{"formula": "Br6Ge2Mg", "sg": "P-3m1", "xc": "rVV10", "calculated E_gap [eV]": 2.21}
{"formula": "12R-plumbous iodide", "xc": "optB86b-vdW", "remark": "doubtful: it includes the strain energy of another functional's geometry", "E_f [eV per atom]": -0.97, "experiment": "PbI2 (P-3m1): formation enthalpy = -175 kJ/mol"}